Q: What does PBE give for the (112̄0) NOTi₂ surface [R3̄m] (4.5 Å thick film)?
A: The work function is 3.23 eV.

Q: What does PBEsol give for a (111) film of TiPt3 (about 9 Å thick, with Pd for the outermost Pt)?
A: The work function is 5.11 eV.

Task: estimate the PBE result for the (100) surface of CoNiSi2 [P21] (4.4 Å film).
Answer: work function 4.73 eV

Task: estimate the PBEsol result for the (112̄0) CTa₂ surface [R3̄m] (6.2 Å thick film).
Answer: work function 3.95 eV

Task: estimate the PBEsol result for the (101) GaZr₂ surface [I4/mcm] (10.5 Å thick film).
Answer: work function 3.67 eV

Task: estimate the PBEsol result for the (010) N₂TaW surface [Cm] (7.6 Å thick film).
Answer: work function 3.99 eV

Q: What does LDA give for the (100) collapsed tetragonal As₂CaFe₂ surface (3.9 Å thick film) (remark: doubtful)?
A: The work function is 4.36 eV.
In the lab, As2CaFe2 (122-type iron arsenide, I4/mmm) shows a work function of 2.7 eV ((001) face, photoemission spectroscopy).

Task: estimate the LDA result for a sheet of MgCuClBr3 [Cm] (1 layer) (remark: doubtful).
Answer: work function 6.73 eV

Task: estimate the r²SCAN result for the (010) surface of HfZrH4 [C2/m] (5.3 Å film).
Answer: work function 2.64 eV

Task: estimate the PBEsol result for the (110) rock-salt CTa surface (11.1 Å thick film).
Answer: work function 4.18 eV
As measured, CTa (Fm-3m) has a work function of 3.7 eV (vacuum work function).

Q: What does LDA give for the (010) MoW surface [Cmmm] (11.1 Å thick film)?
A: The work function is 4.60 eV.

Q: What does r²SCAN give for a film with its surfaces parallel to the (100) planes of HfSi (ca. 14 Å thick)?
A: The work function is 2.66 eV.

Q: What does rSCAN give for the (001) surface of B20 RuGe [P213] (7.3 Å film)?
A: The work function is 4.73 eV.

Task: estimate the r²SCAN result for the (101̄0) delta-AuSn surface (15.0 Å thick film).
Answer: work function 4.31 eV

Task: estimate the optB88-vdW result for the (110) MoSi₄W surface [P4/mmm] (6.8 Å thick film).
Answer: work function 4.40 eV

Task: estimate the PBEsol result for the (010) Cu₂S₃Sn surface [Cc] (5.7 Å thick film) (remark: doubtful).
Answer: work function 4.93 eV

Q: What does LDA give for a two-dimensional structure of CGePbTe [R3m] (3L) (remark: doubtful)?
A: The work function is 3.50 eV.

Q: What does PBE give for the (010) LiO₃Ta surface [Cmcm] (11.3 Å thick film)?
A: The work function is 5.20 eV.

Q: What does PBE give for the (112̄0) Ge₂PbSi surface [R3m] (8.5 Å thick film)?
A: The work function is 4.53 eV.

Q: What does r²SCAN give for the (100) HfSi₂Ti surface [Pmn2₁] (5.5 Å thick film)?
A: The work function is 3.96 eV.

Task: estimate the PBE result for the (11-20) surface of MgZrN2 [R-3m] (4.8 Å film).
Answer: work function 3.50 eV

Q: What does PBE give for the (100) LaOSbSe₂ surface [P4/nmm] (6.1 Å thick film)?
A: The work function is 3.99 eV.

Task: estimate the PBE result for the (110) bcc Ta surface (18.8 Å thick film).
Answer: work function 4.74 eV
Experiment gives it a work function of 4.8 eV (single crystal, (110) face, linear temperature fit extrapolated to 0 K, thermionic emission).

Q: What does PBE give for the (010) CoFe surface [P2₁/m] (8.0 Å thick film)?
A: The work function is 4.85 eV.